With r2SCAN+SOC, we obtain for HfAu4 (I4/m) (+0.5% uniaxial strain along [001]) an electronic DOS in a window of about ±0.2 eV centered on the Fermi energy of 0.262 states/eV per atom, an E(ε) − E(0) of 0.062 meV atom⁻¹ and a uniaxial tensile stress (negative in compression) of 0.238 GPa.

With PET-OMat-S (machine-learned potential), we obtain for Al₃VZr₂ (R-3m) a formation enthalpy of -0.4 eV/atom.

Calculations on ScYSb (P4/nmm) with HSEsol yield a cell volume per atom of 25 Å^3/atom.

As measured, Al0.5In0.5N (alloy, wurtzite, P63mc) has an optical gap of 2.56 eV (film, sputtered on sapphire, degenerate n-type 10^20-10^21 cm-3, Burstein-Moss shifted). With WC, we obtain for InAlN2 (R-3m) (at 2.5 GPa) a theoretical direct gap E_g,dir of 2.344 eV.

With TPSS, we obtain for Ni₂Ti (Fd-3m) (remark: doubtful: it includes the strain energy of another functional's geometry) a formation enthalpy of -0.4 eV/atom.

With GGA-PBEsol, we obtain for Sc2YAl2N5 (R-3m) a lowest zone-center optical phonon frequency (negative if imaginary) of 96.48 1/cm, a one-third of the trace of the high-frequency dielectric tensor of 8.960, a phonon thermal conductivity perpendicular to the c-axis at room temperature of 10.69 W/mK and a long-wavelength index of refraction (isotropic average) of 2.993.

Calculations on MnCo4Tl2In (Pmmm) with r²SCAN (remark: doubtful) yield an isotropic shear modulus μ (Hill approximation) of 38.55 GPa, a polycrystalline Young's modulus (Hill) of 103.0 GPa, a ν (Hill average) of 0.336, an aggregate compressional wave velocity V_P of 3.760 km/s, an isotropic aggregate V_S of 1.869 km/s and a θ_D^el of 251.4 K.

With r²SCAN, we obtain for LuYLiF₇ (Amm2) an effective mass of electrons of 0.68 m_0.

Calculations on SnMgPAs (I2₁2₁2₁) with GGA-PBEsol yield a m_h* (harmonic average over directions) of 0.196 m_0, an isotropic shear modulus μ (Hill approximation) of 23.62 GPa, a polycrystalline Young's modulus (Hill) of 62.06 GPa, a ν (Hill average) of 0.314 and an aggregate compressional wave velocity V_P of 4.690 km/s.

When unstrained CdSnO3 (ilmenite, R-3) is measured, the band gap is 3.07 eV. Calculations on ilmenite CdSnO3 (R-3) (-1.5% uniaxial strain along [11-20]) with HSE yield a theoretical direct gap E_g,dir of 2.901 eV, an E(ε) − E(0) of 1.635 meV atom⁻¹ and a uniaxial tensile stress (negative in compression) of -2.648 GPa.

With r²SCAN, we obtain for RbSbF₆ (rubidium hexafluoroantimonate) (Fm-3m) a formation enthalpy of -2.8 eV/atom.

Calculations on Pd₂Zr₃Ti (P4mm) with r2SCAN+SOC yield a cell volume per atom of 19 Å^3/atom.

With r²SCAN, we obtain for K₂GeCl₆ (I4/m) a lattice parameter along the a axis of 6.888 Å, a cell length c of 9.908 Å, a mass per unit volume of 2.568 g/cc, an average distance from each atom to its closest neighbor of 2.534 Å and an average distance between K and its 12 nearest neighbours of 3.469 Å.

Calculations on WNb₃Ta₂ (Cm) with HSE yield an electronic DOS in a window of about ±0.4 eV centered on the Fermi energy of 0.984 states/eV per atom and a highest Γ-point phonon frequency of the simulation cell of 210.3 1/cm.

Calculations on Ca₂BaP₂ (P-3m1) with HSE yield a lattice parameter along the a axis of 4.765 Å, a cell length c of 7.844 Å, a mass per unit volume of 3.009 g/cc, an average distance from each atom to its closest neighbor of 2.978 Å and an average distance between Ba and its 6 nearest neighbours of 3.416 Å.

With GGA-PBEsol, we obtain for Al₄CuMo (R-3m) a bulk modulus K of 109 GPa.

Calculations on ZnMg₂N₂ (I4/mmm) with PET-OMat-S (machine-learned potential) yield an average κ_L at room temperature of 9.368 W/mK, a phonon thermal conductivity perpendicular to the c-axis at room temperature of 9.251 W/mK, a lattice thermal conductivity parallel to c (300 K) of 9.601 W/mK and a direction-averaged lattice contribution to the thermal conductivity at room temperature with every element isotopically pure of 9.749 W/mK.

With r2SCAN+SOC, we obtain for BaPdZn2 (R-3m) a cell volume per atom of 24 Å^3/atom.

Calculations on GdFClI (R3m) with HSE06+D3(BJ) yield a theoretical energy band gap of 3.7 eV.

Calculations on Cs3RhF6 (R-3) with DFT-LDA yield a theoretical energy band gap of 2.2 eV.

Calculations on AuRuZrSc (P4mm) (in the unit cell of ScZrRuRh) with r²SCAN yield a theoretical energy band gap of 0.0 eV.

With HSE, we obtain for RhKF₆ (R-3) (at a pressure of 5 GPa) a total magnetic moment per atom of 0.2 μ_B/atom.

Calculations on Cs2ZnCl2Br2 (I4/mmm) with DFT-LDA yield a formation enthalpy of -1.8 eV/atom.

With optB88-vdW+U, we obtain for Cd3Zn2Se2Te3 (R3m) (remark: doubtful: the gap is so narrow that the bands may be crossed or inverted) a theoretical energy band gap of 0.1 eV.

In the lab, unstrained CuBS2 (I-42d) shows a band gap of 3.61 eV (powder, UV-Vis diffuse reflectance). Calculations on CuBS2 (I-42d) (+1% biaxial strain in the (110) plane) with GW (G0W0@HSE06) yield a theoretical direct gap E_g,dir of 2.849 eV.

Calculations on ZnCdSeTe (Pmm2) (+3% biaxial strain parallel to (001), zero out-of-plane strain) with GLLB-SC yield a theoretical energy band gap of 1.0 eV.

Calculations on Ir3Cu (R-3m) with r²SCAN yield a cell volume per atom of 14 Å^3/atom.

Calculations on K2SrMgP2 (P-4m2) (on the lattice of K2CaMgP2) with HSE yield a theoretical direct gap E_g,dir of 2.359 eV.

Calculations on TiSr₂GeO₆ (Fm-3m) with GGA-PBEsol (remark: without LO-TO splitting) yield a top zone-centre optical mode of 814 1/cm.

Calculations on TiAg2Au (Fmmm) with PBEsol+SOC yield a total magnetic moment per atom of 0.2 μ_B/atom.

With HSE, we obtain for ZnLi₂GeSe₄ (I-42m) a formation enthalpy of -0.9 eV/atom.

With GGA-PBEsol, we obtain for GaKSe₂ (I4/mcm) a formation enthalpy of -0.9 eV/atom.